{"compound": "Ag6InSn", "space_group": "Pmm2, #25", "method": "DFT (r2SCAN)", "atomic volume [Å3/atom]": 19.2}
{"compound": "FeB-type zirconium monosilicide", "system": "-1.6% biaxial strain in the (001) plane", "method": "PET-MAD-S 1.6 (machine-learned potential)", "atomic volume [Å3/atom]": 17.3, "experiment": "unstrained ZrSi (Pnma): volume = 17.41 Å³/atom (diffraction)"}
{"compound": "zinc telluride", "space_group": "P6_3mc, #186", "method": "PBE+D3", "atomic volume [Å3/atom]": 28.8, "experiment": "ZnTe (F-43m): volume = 28.22 Å³/atom (diffraction)"}
{"compound": "YAl3N4", "space_group": "C2/m, #12", "method": "DFT (PBEsol)", "atomic volume [Å3/atom]": 10.0}
{"compound": "Ta", "space_group": "Im-3m", "method": "DFT (PBEsol)", "atomic volume [Å3/atom]": 17.7, "experiment": "volume = 18.06 Å³/atom (diffraction)"}
{"compound": "InGaSb2", "space_group": "P3m1", "method": "DFT (PBEsol)", "atomic volume [Å3/atom]": 31.6}
{"compound": "rutile titanium dioxide", "system": "+1.2% uniaxial strain along [001]", "method": "DFT (PBE)", "atomic volume [Å3/atom]": 10.7, "experiment": "unstrained TiO2 (P42/mnm): volume = 10.39 Å³/atom (300 K, diffraction)"}
{"compound": "Hg2Zn5STe6", "space_group": "R3m, #160", "method": "SevenNet-0+D3(BJ) (machine-learned potential)", "atomic volume [Å3/atom]": 28.7}
{"compound": "HgZn2Sn", "space_group": "F-43m, #216", "method": "DFT (PBEsol)", "atomic volume [Å3/atom]": 20.2}
{"compound": "NaCl-type lanthanum monotelluride", "method": "DFT (PBE)", "atomic volume [Å3/atom]": 34.1, "experiment": "volume = 33.22 Å³/atom (diffraction)"}
{"compound": "Cd2BiAsTe6", "space_group": "P31m, #157", "method": "DFT (PBE)", "atomic volume [Å3/atom]": 32.6}
{"compound": "HfZrCN", "space_group": "R3m, #160", "system": "-1% biaxial strain in the (0001) plane", "method": "DFT (PBE)", "atomic volume [Å3/atom]": 12.2}
{"compound": "ZrSi2O6", "space_group": "C222, #21", "method": "PET-MAD-S 1.6 (machine-learned potential)", "atomic volume [Å3/atom]": 17.0}
{"compound": "hexagonal rhodium monoboride", "method": "DFT (PBEsol)", "atomic volume [Å3/atom]": 10.0}
{"compound": "hcp Ru", "space_group": "P63/mmc", "system": "-1.2% biaxial strain in the (11-20) plane", "method": "GFN1-xTB (tight binding)", "atomic volume [Å3/atom]": 13.8, "experiment": "unstrained Ru (P63/mmc): volume = 13.55 Å³/atom (diffraction)"}
{"compound": "GeSSe", "space_group": "P3m1", "method": "PBE+D3(BJ)", "atomic volume [Å3/atom]": 20.8}
{"compound": "In6P2AsSb3", "space_group": "Pmm2, #25", "method": "DFT (PBEsol)", "atomic volume [Å3/atom]": 30.3}
{"compound": "MnGa4", "space_group": "Im-3m, #229", "method": "MS2", "atomic volume [Å3/atom]": 16.6}
{"compound": "VTaCSi", "space_group": "R3m, #160", "system": "-1% uniaxial strain along [0001]", "method": "PET-MAD-S 1.6 (machine-learned potential)", "atomic volume [Å3/atom]": 12.6}
{"compound": "ordered Sc0.5Al0.5N", "space_group": "Pna2_1, #33", "method": "DFT (PBE)", "atomic volume [Å3/atom]": 12.3}
{"compound": "Co5Pd2", "space_group": "C2/m, #12", "system": "+3% biaxial strain in the (100) plane", "method": "DFT (PBEsol)", "atomic volume [Å3/atom]": 12.2}
{"compound": "Ba3SrTaNbO9", "space_group": "P3m1", "method": "DFT (PBEsol)", "atomic volume [Å3/atom]": 15.5}
{"compound": "Pb2CO3Br2", "space_group": "P4/mbm", "system": "at 2.5 GPa", "method": "PET-MAD-S 1.6 (machine-learned potential)", "atomic volume [Å3/atom]": 19.0, "experiment": "Pb2CO3Br2 (P4/mbm) at ambient pressure: volume = 19.67 Å³/atom (diffraction)"}
{"compound": "ordered Mg0.5Zn0.5Se", "space_group": "P3m1, #156", "system": "+0.8% biaxial strain in the (0001) plane", "method": "PET-OMAD-S (machine-learned potential)", "atomic volume [Å3/atom]": 24.5}